{"compound": "Al2Cu2Co", "space_group": "R3m, No. 160", "method": "PET-OMat-S (machine-learned potential)", "B_0 [GPa]": 120}
{"compound": "YPtBi", "space_group": "F-43m", "system": "-3% biaxial strain in the (111) plane", "method": "HSE06", "calculated band-gap energy [eV]": 0.00}
{"compound": "Al2GaInN4", "space_group": "P-42m, No. 111", "method": "PET-OMAD-S (machine-learned potential)", "cell volume per atom [A^3/atom]": 11.9}
{"compound": "BiTe", "space_group": "P-3m1", "system": "-0.5% biaxial strain in the (0001) plane", "method": "PBE+D3(BJ)", "elastic strain energy [meV/atom]": 0.402, "average in-plane stress (tensile positive) [GPa]": -0.330}
{"compound": "osbornite (titanium nitride)", "method": "CHGNet 0.3.0 (machine-learned potential)", "remark": "without LO-TO splitting", "ω_max(Γ) [cm-1]": 271}
{"compound": "hafnium monosilicide", "space_group": "Fm-3m, No. 225", "method": "MACE-MPA-0 (machine-learned potential)", "cell volume per atom [A^3/atom]": 19.0, "expt.": "HfSi (Pnma): volume 16.97 Å³/atom (diffraction)"}
{"compound": "AlW4C3", "space_group": "P63/mmc, No. 194", "method": "PBE", "DOS within ~0.4 eV of E_F [states/eV per atom]": 0.563}
{"compound": "lanthanum cobaltite", "space_group": "R-3c, No. 167", "method": "PBEsol", "calculated band-gap energy [eV]": 0.00, "expt.": "band gap 0.3 eV"}
{"compound": "SiGe", "space_group": "Pm, No. 6", "method": "LDA", "cell volume per atom [A^3/atom]": 21.1}
{"compound": "PbSnSi4Ge6", "space_group": "Pm, No. 6", "system": "ε_biax = -4.5% in the (010) plane", "method": "PET-OMat-S (machine-learned potential)", "elastic strain energy [meV/atom]": 42.47, "average in-plane stress (tensile positive) [GPa]": -6.181}
{"compound": "HfTi2SrO6", "space_group": "R32, No. 155", "method": "PBE", "magnetic moment [μ_B/atom]": 0.16}
{"compound": "Ru2PbSrO6", "space_group": "I-42m, No. 121", "system": "ε_biax = +2% in the (110) plane, all other strains zero", "method": "PBEsol", "DOS within ~0.2 eV of E_F [states/eV per atom]": 0.529, "degree of spin polarisation around E_F [%]": -25.86, "highest spin moment of any atom [Bohr magnetons]": 0.895, "elastic strain energy [meV/atom]": 11.88, "average in-plane stress (tensile positive) [GPa]": 7.846}
{"compound": "Ir2Ni2GeSi", "space_group": "P3m1", "method": "PET-OMat-S (machine-learned potential)", "remark": "without LO-TO splitting", "ω_max(Γ) [cm-1]": 364}
{"compound": "PTaO4", "space_group": "Cmmm", "method": "PBE", "density ρ [g/cc]": 6.683, "average nearest-neighbor distance [Å]": 2.007, "a [Å]": 6.606, "b [Å]": 6.790, "c lattice constant [Å]": 3.057, "average P-site bond length (6 nearest neighbors) [Å]": 2.030}
{"compound": "ZrHfSi2O8", "space_group": "C222, No. 21", "method": "r2SCAN", "cell volume per atom [A^3/atom]": 11.3}
{"compound": "Ni3Pd3FeMn", "space_group": "Amm2, No. 38", "system": "+1.5% strain applied along the [010] axis", "method": "MACE-MPA-0 (machine-learned potential)", "cell volume per atom [A^3/atom]": 13.3}
{"compound": "Ni3PtGe4", "space_group": "Pmc21, No. 26", "system": "+4.5% strain applied along the [100] axis", "method": "LDA", "first-shell Ge bond distance (max.) [Å]": 2.989, "mean lateral strain ε_lat [%]": -1.653}
{"compound": "Cu3Co3Fe2", "space_group": "P-4m2, No. 115", "method": "RPBE", "remark": "doubtful: it includes the strain energy of another functional's geometry", "E_form [eV per atom]": 0.10}
{"compound": "GeSSe", "system": "2D sheet, uniaxially strained in-plane by -2.4%, normal to a shortest lattice vector", "method": "HSE06", "remark": "doubtful", "ionization potential (IP) [eV]": 5.93}
{"compound": "BST50", "space_group": "Amm2, No. 38", "method": "PBEsol", "wavenumber of the lowest-lying optical phonon at the Brillouin zone centre (negative if imaginary) [cm-1]": -50.89, "mean electronic dielectric constant ε_∞": 6.172, "n_∞ (orientational average)": 2.484, "expt.": "Ba0.5Sr0.5TiO3 (alloy, Pm-3m): electronic permittivity 5.72 (298 K, square of refractive index, film deposited at 40% OMR, refractive index squared), refractive index 2.45 (film, at 470 nm, 298 K)"}
{"compound": "TiHf3S8", "space_group": "P2/m, No. 10", "system": "ε_biax = +1.5% in the (001) plane", "method": "PET-OMAD-S+D3(BJ) (machine-learned potential)", "cell volume per atom [A^3/atom]": 19.8}
{"compound": "La4TeS3O4", "space_group": "Cm, No. 8", "method": "PBE", "a [Å]": 6.036, "b [Å]": 13.59, "c lattice constant [Å]": 6.061, "density ρ [g/cc]": 5.634, "average nearest-neighbor distance [Å]": 2.354, "β angle of the conventional unit cell [°]": 90.16}
{"compound": "SnBi2ZnO6", "space_group": "R3, No. 146", "method": "PBEsol", "electron effective mass [mₑ]": 1.07}
{"compound": "GaIn3N4", "space_group": "P-43m, No. 215", "system": "ε_biax = +3.6% in the (110) plane", "method": "PET-OMat-S+D3(BJ) (machine-learned potential)", "elastic strain energy [meV/atom]": 30.65, "average in-plane stress (tensile positive) [GPa]": 9.039}